DFT (PBEsol) gives KBSe₂ (Cm) (at 5 GPa) a calculated density of 4.132 g/cm^3, a mean nearest-neighbour distance of 2.168 angstrom and a mean bond length between the K site and its 7 nearest neighbours of 3.136 angstrom.

DFT-LDA predicts that NbWS₂Se₂ (P3m1) has an E_f of -0.9 eV/atom.

DFT-LDA predicts that YSb3Te6 (R3m) (remark: doubtful: the gap is so narrow that the bands may be inverted) has a harmonic mean of the directional hole effective masses of 0.141 m₀.

MS2 predicts that ordered VGe₀.₂₅Sn₀.₇₅ (P2/m) (remark: doubtful) has a DOS near E_F (about ±0.2 eV) of 0.832 states/eV per atom, a spin polarization near the Fermi level of 1.32 % and a maximum atom-resolved spin moment of 1.207 μ_B.

HSE06@PBE gives GaSe (P-6m2) a calculated minimum direct energy gap of 1.525 eV. Measurements on it find a smallest direct gap of 2.03 eV (ε, single crystal, optical absorption).

Stillinger-Weber (force field) gives Zn₃Hg₃Se₂Te₄ (P3m1) a modulus of rigidity (Hill average) of 16.19 GPa, a polycrystalline Young's modulus (Hill) of 43.75 GPa, a single-crystal elastic constant C11 of 68.33 GPa, a single-crystal elastic constant C12 of 37.10 GPa, a single-crystal elastic constant C13 of 37.38 GPa and a single-crystal elastic constant C33 of 80.34 GPa.

r2SCAN meta-GGA predicts that YSc₂In₂N₅ (Immm) has a calculated minimum direct energy gap of 1.572 eV.

DFT-LDA predicts that Mg2SnSiN4 (I-4) (-0.75% uniaxial strain along [100]) has a lattice parameter c of 8.799 angstrom, a calculated density of 4.381 g/cm^3, a mean nearest-neighbour distance of 1.871 angstrom, a minimum distance from Mg to its nearest neighbors of 2.053 angstrom, a maximum distance from Mg to its first-shell neighbors of 2.092 angstrom and a mean ε_trans of 0.284 %.

HSE06 hybrid DFT predicts that Pb₅SSeTe₃ (I4mm) has a calculated minimum direct energy gap of 0.910 eV.

DFT (PBEsol) predicts that IrCoAl₂ (P4/mmm) has a magnetic moment of 0.1 μB/atom.

rev-vdW-DF2 predicts that PtSiCSn (R3m) (on the lattice of PbSiCSn) (remark: doubtful) has a DOS near E_F (about ±0.2 eV) of 0.288 states/eV per atom.

PET-OMAD-S (machine-learned potential) predicts that B1 InP has an average volume per atom of 20 Å^3/atom. In experiments on InP (F-43m), the volume is 25.03 Å³/atom (diffraction).

DFT (PBE) gives Sc₃InAl₂N₆ (Cm) (+0.75% biaxial strain in the (001) plane) (remark: doubtful) a harmonic mean of the directional hole effective masses of 0.630 m₀.

DFT-LDA gives Zr₂TiMoSe₈ (P2/m) an average volume per atom of 21 Å^3/atom.

DFT (PBEsol) gives InTlTe (Pnma) (on the lattice of AgTlTe) a mean nearest-neighbour distance of 2.828 angstrom and a mean bond length between the In site and its 4 nearest neighbours of 2.879 angstrom.

DFT (PBEsol) predicts that Ruddlesden–Popper Sr₃Ru₂O₇ (I4/mmm) (-3.6% uniaxial strain along [001]) has an average volume per atom of 13 Å^3/atom. Experimentally, unstrained Sr3Ru2O7 (I4/mmm) has a volume of 12.96 Å³/atom (diffraction).

r2SCAN meta-GGA predicts that AgCuV₂O₆ (Cmcm) has a maximum atom-resolved spin moment of 0.520 μ_B.

DFT (PBEsol) predicts that CuPt-ordered Ga2PAs (R3m) (remark: without LO-TO splitting) has a maximum zone-center phonon frequency (no LO-TO splitting) of 350 cm-1.

r2SCAN meta-GGA gives Ta₆CN₂ (P312) (+1.6% biaxial strain in the (10-10) plane) a calculated bandgap energy of 0.0 eV.

PET-OMAD-S (machine-learned potential) predicts that CuTlSe₂ (I4̄2d) (-2.25% biaxial strain in the (110) plane, other dimensions held) has a strain energy per atom of 10.51 meV atom⁻¹ and a direction-averaged in-plane stress σ_ip (positive for tension) of -3.139 GPa.

DFT (PBEsol) predicts that VNiSi (F-43m) has an average volume per atom of 13 Å^3/atom.

rev-vdW-DF2 gives rutile WO₂ (P4₂/mnm) a DOS near E_F (about ±0.2 eV) of 0.310 states/eV per atom, a modulus of rigidity (Hill average) of 150.9 GPa, a polycrystalline Young's modulus (Hill) of 387.6 GPa, a single-crystal elastic constant C11 of 433.9 GPa, a single-crystal elastic constant C12 of 338.0 GPa and a single-crystal elastic constant C13 of 161.3 GPa.

DFT (PBE) predicts that Tl2MnCoBr6 (P-3m1) has a calculated bandgap energy of 0.0 eV.

PET-MAD-S 1.6 (machine-learned potential) predicts that TaWMoN₃ (R3) has a lowest zone-centre optic mode frequency (negative when imaginary) of 155.7 cm-1.

r2SCAN meta-GGA gives BC8 C an aggregate compressional wave velocity V_P of 17.67 km/s, a polycrystalline transverse sound velocity of 12.25 km/s and an elastic Debye temperature θ_D of 2234 K. In experiments on C (Fd-3m), the transverse speed of sound is 12.35 km/s (295 K, Voigt-Reuss-Hill average of measured elastic constants). In experiments on C (cubic, Fd-3m), the longitudinal speed of sound is 18.2 km/s. In experiments on C (diamond), the Debye temperature is 2230 K (low temperature limit).

r2SCAN meta-GGA gives BaInAs (P3m1) a harmonic mean of the directional hole effective masses of 0.248 m₀.

PBE0 predicts that AgCuHgI₄ (P222) (+2.4% biaxial strain in the (100) plane) has a calculated bandgap energy of 1.6 eV.

MACE-MPA-0 (machine-learned potential) gives FeCo₃ (Cmmm) an average volume per atom of 11 Å^3/atom.

SevenNet-0 (machine-learned potential) predicts that Be4CdS5 (I-4m2) has a lowest zone-centre optic mode frequency (negative when imaginary) of 55.29 cm-1.

DFT (PBE) predicts that CuZn2ScSe4 (I-42m) (-2% biaxial strain in the (001) plane) (remark: doubtful) has an out-of-plane strain ε_⊥ for the (001) orientation of 2.626 %.

DFT (PBEsol) predicts that W4Se5Te3 (Cm) (remark: doubtful: it includes the strain energy of another functional's geometry) has an E_f of -0.3 eV/atom.

DFT (PBE) predicts that Zr₂Ag (Cmcm) has an E_f of 0.0 eV/atom.